Simulation summary

Within DFT-LDA, NbNiSi (F-43m) (-1.5% biaxial strain in the (111) plane) is found to have a density of states within about 0.2 eV of the Fermi level of 0.884 states/eV per atom, a mean Fermi velocity of 3.249 10⁵ m/s, an energy relative to the unstrained cell of 6.788 meV/atom and a mean in-plane stress, positive in tension of -4.916 GPa. Within DFT (PBE), V (Im-3m) is found to have a density of states within about 0.2 eV of the Fermi level of 1.795 states/eV per atom, a mean Fermi velocity of 3.904 10⁵ m/s, a shear modulus (Hill average) of 36.40 GPa, a Young's modulus (Hill average) of 102.4 GPa, an elastic constant C11 of 270.5 GPa and an elastic constant C12 of 139.0 GPa. As measured, it has a shear modulus of 46.7 GPa (A2), a Young's modulus of 127.6 GPa (isotropic mean value), a C11 of 228 GPa (single crystal, 300 K) and a C12 of 119 GPa (cubic, single crystal, 293 K). Within r2SCAN meta-GGA, potassium iron arsenide (KFe2As2) (I4/mmm) (-1% uniaxial strain parallel to [100]) is found to have a density of states within about 0.2 eV of the Fermi level of 0.579 states/eV per atom, a spin polarisation near the Fermi level of -17.56 % and a largest spin moment on one atom of 1.424 μB. FePtNi6 (P4/mmm) was studied in LAK, where its density of states within about 0.2 eV of the Fermi level equals 0.864 states/eV per atom, its spin polarisation near the Fermi level equals -68.42 % and its largest spin moment on one atom equals 3.164 μB. lead palladium oxide (PbPdO2) (Imma) (+1.5% axial strain along [001] at fixed cross-section) was studied in DFT (PBE) (remark: doubtful), where its density of states within about 0.2 eV of the Fermi level equals 0.061 states/eV per atom. the Ru-Rh compound Ru3Rh (P-6m2) (under biaxial strain of -0.5% in the (0001) plane) was studied in DFT (PBEsol), where its density of states within about 0.2 eV of the Fermi level equals 0.836 states/eV per atom, its mean Fermi velocity equals 5.515 10⁵ m/s, its energy relative to the unstrained cell equals 1.505 meV/atom and its mean in-plane stress, positive in tension equals -3.607 GPa. the Tm-La compound TmLa (P-6m2) (shear strain of +3.38% between the [1-100] and [11-20] directions) was studied in DFT (PBE), where its density of states within about 0.2 eV of the Fermi level equals 4.577 states/eV per atom, its mean Fermi velocity equals 0.893 10⁵ m/s, its spin polarisation near the Fermi level equals -70.08 %, its largest spin moment on one atom equals 1.254 μB, its energy relative to the unstrained cell equals 1.314 meV/atom and its shear stress equals 0.348 GPa. A sheet of ZrSeTe was studied in DFT (PBE), where its density of states within about 0.2 eV of the Fermi level equals 0.221 states/eV per atom. Within DFT (PBEsol), the Mg-Au compound Mg3Au (P6_3/mmc) (under biaxial strain of -1.6% in the (0001) plane) is found to have a density of states within about 0.2 eV of the Fermi level of 0.289 states/eV per atom, an energy relative to the unstrained cell of 5.243 meV/atom and a mean in-plane stress, positive in tension of -2.669 GPa. zirconium vanadium tungsten carbide (ZrVWC2) (R3m) (under biaxial strain of +1.2% in the (0001) plane) was studied in TPSS (remark: doubtful: the k-mesh, or the interpolation on it, may be too coarse), where its density of states within about 0.2 eV of the Fermi level equals 0.316 states/eV per atom. Within rSCAN, a 2D form of molybdenum rhenium telluride (MoReTe4) is found to have a density of states within about 0.2 eV of the Fermi level of 0.336 states/eV per atom. Within DFT-LDA, the Mn-Ga-Al-In compound Mn2GaAlIn2 (P4mm) (remark: not the ground state; doubtful: the result may owe much to the strain of another method's geometry) is found to have a density of states within about 0.2 eV of the Fermi level of 0.714 states/eV per atom, a spin polarisation near the Fermi level of -31.13 % and a largest spin moment on one atom of 3.319 μB. Within DFT (PBEsol), Mo2HfCN2 (P3m1) is found to have a density of states within about 0.2 eV of the Fermi level of 0.469 states/eV per atom. hcp Mo was studied in DFT (PBE), where its density of states within about 0.2 eV of the Fermi level equals 1.280 states/eV per atom. PbSiGe2 (Pmm2) was studied in DFT-LDA (remark: doubtful), where its density of states within about 0.2 eV of the Fermi level equals 0.071 states/eV per atom. γ-Nb4N3 (I4/mmm) (at 4 GPa) was studied in SCAN, where its density of states within about 0.2 eV of the Fermi level equals 0.347 states/eV per atom. Within DFT (PBEsol), platinum chromium oxide (PtCrO2) (R-3m) (remark: not the ground state; doubtful) is found to have a density of states within about 0.2 eV of the Fermi level of 0.173 states/eV per atom and a mean Fermi velocity of 5.835 10⁵ m/s. ReNBr (P-6m2) was studied in PBE+rVV10L, where its density of states within about 0.2 eV of the Fermi level equals 0.653 states/eV per atom. ordered AuGa0.5Al1.5 (Pmmm) (P = 3 GPa) was studied in DFT (PBE), where its density of states within about 0.2 eV of the Fermi level equals 0.383 states/eV per atom. α-WB (-2% uniaxial strain parallel to [110]) was studied in DFT (PBEsol) (remark: doubtful: the average over energy may be far from the value at the Fermi level itself, and can even change the other way), where its density of states within about 0.2 eV of the Fermi level equals 0.299 states/eV per atom. Within SCAN, hafnium iron germanide (HfFeGe) (P-62m) is found to have a density of states within about 0.2 eV of the Fermi level of 0.566 states/eV per atom. Within DFT (PBEsol), titanium molybdenum nitride (Ti3MoN2) (Imm2) (under biaxial strain of -1% in the (100) plane) (remark: doubtful: the average over energy may be far from the value at the Fermi level itself, and can even change the other way) is found to have a density of states within about 0.2 eV of the Fermi level of 0.669 states/eV per atom. Within r2SCAN meta-GGA, hexagonal FeTe (+1% uniaxial strain parallel to [0001]) is found to have a density of states within about 0.2 eV of the Fermi level of 0.834 states/eV per atom, a mean Fermi velocity of 3.372 10⁵ m/s, a spin polarisation near the Fermi level of -38.43 % and a largest spin moment on one atom of 2.220 μB. As measured, unstrained FeTe (P4/nmm) has an ordered moment of 2 μB (for Fe, approximate value, slight excess Fe, neutron diffraction). Within DFT-LDA, B33 ZrNi (Cmcm) (under biaxial strain of -2.4% in the (001) plane) is found to have a density of states within about 0.2 eV of the Fermi level of 0.710 states/eV per atom and a mean Fermi velocity of 2.885 10⁵ m/s.